DFT results

Measurements on SrRh6As4 (P-6m2) find a volume of 15.66 Å³/atom (diffraction). GGA-PBEsol gives SrRh6As4 (space group P-6m2) (compare: mixture) a volume calculated with the PBEsol functional of 15.53 Å³/atom and a formation energy calculated with the PBEsol functional of -0.657 eV/atom.
GGA-PBEsol gives Th2GeN2 (space group I4/mmm) (compare: mixture) a volume calculated with the PBEsol functional of 20.67 Å³/atom, a formation energy calculated with the PBEsol functional of -1.300 eV/atom and a maximum local magnetic moment (PBEsol) of 0.00 μB.